barium indate [Ima2], -2.25% strain applied along the [100] axis by DFT (PBE) -> computed band gap Eg 1.17 eV; vs experiment: Ba2In2O5 (Ima2): optical gap = 2.94 eV (at an unstated temperature, by diffuse reflectance spectroscopy, on a polycrystal)
TiB12C2 [R-3m] by DFT-LDA -> computed band gap Eg 0.00 eV
gallium aluminum nitride Ga2AlN3 [R3] by MS2 -> computed band gap Eg 2.58 eV; vs experiment: Ga2AlN3 (alloy, P63mc): band gap = 4.09 eV (film, photoluminescence peak)
Si3C [R3m] by PBE+D3(BJ) -> computed band gap Eg 0.00 eV